{"formula": "Mg₂(SO₄)S", "sg": "No. 2", "xc": "r²SCAN+rVV10", "heat of formation [eV per atom]": -2.01}
{"formula": "Ca₂Sc₂O₅", "sg": "No. 2", "xc": "DFT (r2SCAN)", "net spin moment [μB/atom]": 0.00}
{"formula": "TiSe₂", "sg": "No. 167", "case": "element: Mg", "xc": "r²SCAN+rVV10", "gravimetric capacity when filled with Mg [mAh/g]": 18}
{"formula": "LaYB₈", "sg": "No. 136", "xc": "DFT (r2SCAN)", "rigidity modulus [GPa]": 154, "E-modulus [GPa]": 359}
{"formula": "MnS₂", "sg": "No. 122", "xc": "r²SCAN+rVV10", "cell volume per atom [Å³ per atom]": 21.3, "observed": "MnS2 (Pa-3): volume 18.76 Å³/atom (diffraction)"}
{"formula": "Ti₃NbGe₂", "sg": "No. 189", "xc": "DFT (r2SCAN)", "cell volume per atom [Å³ per atom]": 16.3}
{"formula": "LiMnRhO₄", "sg": "No. 91", "xc": "r²SCAN+U", "largest atom-resolved magnetic moment [Bohr magnetons]": 2.70, "μ0M [T]": 0.00, "energy of the lowest non-ferromagnetic order relative to the ferromagnetic state [meV per magnetic atom]": -1}
{"formula": "CrNbRuSe₆", "sg": "No. 7", "xc": "r²SCAN+rVV10", "largest atom-resolved magnetic moment [Bohr magnetons]": 2.75, "μ0M [T]": 0.00, "energy of the lowest non-ferromagnetic order relative to the ferromagnetic state [meV per magnetic atom]": -11}
{"formula": "Nb₆C", "sg": "No. 11", "case": "no spin", "xc": "DFT (r2SCAN)", "heat of formation [eV per atom]": -0.20}
{"formula": "rutile-type ZrO₂", "xc": "r²SCAN+rVV10", "cell volume per atom [Å³ per atom]": 12.8, "observed": "ZrO2 (P21/c): volume 11.73 Å³/atom (298 K, diffraction)"}
{"formula": "Mg₅Ni₂O₈", "sg": "No. 139", "xc": "r²SCAN+U", "rigidity modulus [GPa]": 86, "E-modulus [GPa]": 217}
{"formula": "V₂P", "sg": "No. 58", "xc": "DFT (r2SCAN)", "bulk modulus B0 [GPa]": 155}
{"formula": "Ca₂SiO₄(011) surface", "sg": "No. 55", "xc": "DFT (r2SCAN)", "remark": "perhaps lowered by a distortion", "surface energy per unit area [J m-2]": 0.32}
{"formula": "Sc3Si4Bi3", "sg": "P2/m", "xc": "r²SCAN+rVV10", "ρ_calc [g/cm3]": 6.33, "E_hull (compound itself excluded from the hull) [meV atom⁻¹]": 64, "E_coh [eV per atom]": 4.43, "DOS at EF [per eV per atom]": 0.33}
{"formula": "α-NbO₂", "sg": "No. 88", "xc": "DFT (r2SCAN)", "rigidity modulus [GPa]": 91, "E-modulus [GPa]": 242, "observed": "shear modulus 97.19 GPa (tetragonal, 296 K, Hill average from single-crystal constants, ultrasonic pulse)"}
{"formula": "PrCd₃(311) surface", "sg": "No. 225", "xc": "DFT (r2SCAN)", "surface energy per unit area [J m-2]": 0.87}
{"formula": "Sc₂Hf₂Fe₅Co₃", "sg": "No. 187", "xc": "DFT (r2SCAN)", "ρ_calc [g/cm3]": 8.76, "E_hull (compound itself excluded from the hull) [meV atom⁻¹]": 40, "E_coh [eV per atom]": 5.10, "DOS at EF [per eV per atom]": 0.72}
{"formula": "BaMnO₂", "sg": "No. 122", "xc": "DFT (r2SCAN)", "largest atom-resolved magnetic moment [Bohr magnetons]": 3.85, "μ0M [T]": 0.00, "energy of the lowest non-ferromagnetic order relative to the ferromagnetic state [meV per magnetic atom]": -104}
{"formula": "MnFe₆Sc₄GaO₁₈", "sg": "No. 14", "xc": "r²SCAN+U+rVV10", "net magnetization μ₀M with unconstrained spin directions [T]": 0.11, "EFM − E_min (minimum over collinear and non-collinear orders) [meV per magnetic atom]": 204}
{"formula": "SrNb₂O₅", "sg": "No. 38", "xc": "DFT (r2SCAN)", "net spin moment [μB/atom]": 0.00}
{"formula": "Mg₂CoNi₃", "sg": "No. 166", "xc": "DFT (r2SCAN)", "cell volume per atom [Å³ per atom]": 13.0}
{"formula": "Li₃In₃Sn₅(0001) surface", "sg": "No. 186", "xc": "r²SCAN+rVV10", "surface energy per unit area [J m-2]": 0.61}
{"formula": "In₄Si", "sg": "No. 10", "xc": "DFT (r2SCAN)", "cell volume per atom [Å³ per atom]": 25.4}
{"formula": "MgSn₂VO₆", "sg": "No. 2", "xc": "r²SCAN+U", "ρ_calc [g/cm3]": 5.37, "E_hull (compound itself excluded from the hull) [meV atom⁻¹]": 67}